Simulation summary

rock-salt CrN (Fm-3m)
functional: B3LYP
shear modulus (isotropic average): 195 GPa
aggregate Young's modulus: 467 GPa
polycrystalline Poisson's ratio ν: 0.197
elastic stiffness constant C11: 568 GPa
elastic stiffness constant C12: 101 GPa
elastic stiffness constant C13: 101 GPa
measured: Young's modulus = 400 GPa (298 K); CrN (Fm-3m): Poisson's ratio = 0.22 (film), C11 = 540 GPa (film, X-ray diffraction strain analysis of a polycrystalline coating)

α-MoSi2 (I4/mmm)
functional: DFT (r2SCAN)
shear modulus (isotropic average): 196 GPa
aggregate Young's modulus: 454 GPa
polycrystalline Poisson's ratio ν: 0.156
elastic stiffness constant C11: 420 GPa
elastic stiffness constant C12: 115 GPa
elastic stiffness constant C13: 93.6 GPa
measured: shear modulus = 166.5 GPa (tetragonal, about 96% dense, 6.041 g/cc), Young's modulus = 407 GPa, Poisson's ratio = 0.167 (tetragonal, sample density 6.041 g/cm3, about 97% dense), C11 = 410 GPa (C11b, single crystal, 0 K values), C12 = 104.2 GPa, C13 = 83.8 GPa

calcite-type FeBO3 (R-3c)
functional: vdW-DF3-opt2
remark: in its own antiferromagnetic order
magnetic moment: 0.00 μB/atom

marcasite-type FeSe2 (Pnnm)
functional: revTPSS
shear modulus (isotropic average): 99.5 GPa
aggregate Young's modulus: 238 GPa
polycrystalline Poisson's ratio ν: 0.193
elastic stiffness constant C11: 237 GPa
elastic stiffness constant C12: 46.2 GPa
elastic stiffness constant C13: 92.0 GPa

γ-bismuth tungstate, r2SCAN-optimized structure
functional: G0W0@r2SCAN, plus r2SCAN's shift by spin-orbit coupling
theoretical minimum direct band gap: 3.68 eV

Nd3Te4 (#220)
functional: vdW-DF2
average volume per atom: 34.6 Å3/atom
measured: volume = 29.95 Å³/atom (diffraction)

gamma-silver iodide
functional: HSEsol
static k value: 6.2
measured: static permittivity = 10 (sphalerite)

NaCl-type potassium bromide
functional: optB88-vdW
longitudinal velocity of sound: 3.21 km s⁻¹
speed of sound (shear): 1.78 km s⁻¹
TD: 171 K
measured: longitudinal speed of sound = 3.08 km/s (298 K), transverse speed of sound = 1.7 km/s (at 298 K), Debye temperature = 177 K (representative value)

rock-salt CsH (Fm-3m)
functional: r2SCANh
elastic stiffness constant C33: 24.7 GPa
elastic stiffness constant C44: 4.7 GPa
elastic stiffness constant C66: 4.7 GPa

scheelite-type barium molybdate (#88)
functional: r2SCAN+rVV10, under hydrostatic pressure
K0: 67 GPa
measured: bulk modulus = 56 GPa (scheelite, high-pressure synchrotron powder X-ray diffraction)

La2MgTiO6 (P21/c)
functional: DFT (r2SCAN)
average volume per atom: 12.2 Å3/atom
measured: volume = 12.10 Å³/atom (diffraction)

D022 VPt3 (I4/mmm)
functional: DFT (PBEsol)
magnetic moment: 0.11 μB/atom
measured: saturation moment per atom = 0.025 μB (4.2 K, high-field magnetization to 150 kOe)

L12 FePt3
functional: PBE+D3
remark: in its own antiferromagnetic order
magnetic moment: 0.00 μB/atom
measured: Fe0.25Pt0.75 (alloy, Fm-3m): saturation moment per atom = 0.94 μB (4.2 K, magnetization)

Ba2SmInSe5 (#36)
functional: revTPSS
E_form: -1.74 eV per atom

osmium (Os) (#194)
functional: DFT (PBEsol)
K0: 435 GPa
measured: bulk modulus = 426 GPa

CsCl-type rhodium aluminide
functional: r2SCANh
E_form: -1.30 eV per atom
measured: formation enthalpy = -212.7 kJ/mol (powder, direct synthesis calorimetry)

Fe4O5 (Cmcm)
functional: vdW-DF-cx
E_form: -1.20 eV per atom

molybdenum borocarbide (Mo2BC) (#63)
functional: PBE0
unit-cell edge length a: 3.076 angstrom
b-axis length: 17.321 angstrom
c-axis length: 3.042 angstrom

rock-salt lanthanum antimonide
functional: HSEsol
unit-cell edge length a: 6.473 angstrom
measured: a = 6.49 Å (rock salt)

tantalum tetrachloride (TaCl4) (#12)
functional: B3LYP
theoretical minimum direct band gap: 2.73 eV

Pb7Bi4Se13 (#12)
functional: hybrid DFT (HSE06)
theoretical minimum direct band gap: 1.04 eV
measured: band gap = 0.29 eV (monoclinic)

vanadium(III) oxychloride (VOCl) (#59)
functional: HSE06+D3
remark: in its own antiferromagnetic order
magnetic moment: 0.00 μB/atom

beta-FeB (Pnma)
functional: MS2
m_spin(Fe): 1.30 Bohr magnetons
measured: ordered moment = 1.1 μB (for Fe, 4 K, magnetisation)

rutile magnesium fluoride (#136)
functional: PBE0
highest vibrational frequency at Γ including longitudinal-transverse optical splitting: 617 cm-1

Fe3Al2Si4 (#63)
functional: PET-OMATPES (a learned potential that was trained on r2SCAN), at its own relaxed structure and not DFT's
E_form: -0.24 eV per atom

zircon-type holmium orthovanadate
functional: vdW-DF2
K0: 128 GPa
measured: bulk modulus = 143 GPa (powder, high-pressure X-ray diffraction in argon)

wurtzite cadmium selenide (#186)
functional: PBE+D3
E_form: -0.56 eV per atom
measured: formation enthalpy = -136 kJ/mol (α (hexagonal), 298 K)

Ru2TiGe (Fm-3m)
functional: r2SCAN+D3
unit-cell edge length a: 6.012 angstrom
measured: a = 6.034 Å (polycrystal, 300 K, powder X-ray diffraction)

melilite-type strontium magnesium disilicate
functional: rev-vdW-DF2
unit-cell edge length a: 8.037 angstrom
c-axis length: 5.175 angstrom
measured: a = 8.01, c = 5.164 Å (powder X-ray diffraction)

samarium scandate (SmScO3) (#62)
functional: DFT (LDA)
average volume per atom: 12.1 Å3/atom
measured: volume = 12.70 Å³/atom (diffraction)

bismuthinite (Bi2S3) (Pnma)
functional: RPBE
remark: it relaxed far from the starting structure; without LO-TO splitting
highest-frequency Γ mode without LO–TO splitting: 295 cm-1

Ba3Ta2Se9 (#14), lattice parameters and atomic positions from r2SCAN+rVV10
functional: PBE0
theoretical minimum direct band gap: 2.58 eV
measured: band gap = 1.6 eV (monoclinic Ba3TM2Se9 type, powder, 298 K, UV-vis diffuse reflectance)